First-principles data

Q: What does r²SCAN give for ZrW2VSi4 (No. 12)?
A: The density of states within about 0.2 eV of the Fermi energy is 0.548 states/eV per atom.

Task: estimate the r²SCAN result for La2CoNiC (No. 123).
Answer: formation energy from the elements -0.2 eV/atom

Q: What does GGA-PBEsol give for ZnH12TeO9 (No. 146) (remark: doubtful)?
A: The harmonic average of the effective mass of holes over crystal directions is 2.874 m_0.

Q: What does PBE0 give for SrPbHf2O6 (No. 51) (Pmma order with 33% unlike pairs)?
A: The computed E_gap is 5.4 eV.

Task: estimate the rev-vdW-DF2 result for TaW2S2Se4 (No. 156).
Answer: density of states within about 0.2 eV of the Fermi energy 0.329 states/eV per atom

Measurements on unstrained ZrS3 (ZrSe3 type, P21/m) find a smallest direct gap of 2.57 eV (single crystal, E perpendicular to b, optical absorption).
Q: What does rev-vdW-DF2 give for ZrS3 (Cmcm) (+1.5% uniaxial strain along [001], other dimensions held)?
A: The computed minimum direct band gap is 1.012 eV.

In experiments on MgGeN2 (Pna21), the band gap is 4.28 eV (film, optical transmittance).
Task: estimate the HSE result for MgGeN2 (No. 166) (+0.5% uniaxial strain along [1-100]).
Answer: computed minimum direct band gap 4.327 eV, total energy per atom referenced to zero strain 0.311 meV atom⁻¹ and applied uniaxial stress (σ > 0 for tension) 2.119 GPa

Q: What does DFT-LDA give for Ge6H16O4P2 (No. 2) (remark: doubtful: it includes the strain energy of another functional's geometry)?
A: The formation energy from the elements is -0.4 eV/atom.